DFT results

DFT-r2SCAN gives Ba4Pd3Si5 (P-6m2, No. 187) a V/N of 26 Å³/atom.
r2SCAN+rVV10 gives TlAlMo2O8 (P-3m1) a V/N of 16 Å³/atom.
DFT-PBE predicts that Sc5Si3 (P6_3/mcm, No. 193) has a V/N of 20 Å³/atom.
HSE06+D3 gives In3GaTe4 (P3m1, No. 156) a V/N of 32 Å³/atom.
DFT-r2SCAN gives NaBa3S3Cl (R3m, No. 160) a V/N of 33 Å³/atom.
r2SCAN+rVV10 predicts that (NO)(ClF2) (Cm) has a V/N of 14 Å³/atom.
DFT-r2SCAN gives Fr2YAcS4 (R-3m, No. 166) a V/N of 33 Å³/atom.
DFT-HSE06 predicts that post-perovskite CaPtO3 has a V/N of 11 Å³/atom. Experiment gives it a volume of 11.40 Å³/atom (diffraction).
DFT-r2SCAN predicts that BaMgHg (P4/nmm, No. 129) has a V/N of 33 Å³/atom.
DFT-HSE06 gives ZnBeSe2 (Pmc21) a V/N of 20 Å³/atom.
DFT-r2SCAN gives CaPd3P (P4/nmm, No. 129) a V/N of 18 Å³/atom.
r2SCAN+rVV10 predicts that Li4ZnAs2 (R3m) has a V/N of 15 Å³/atom.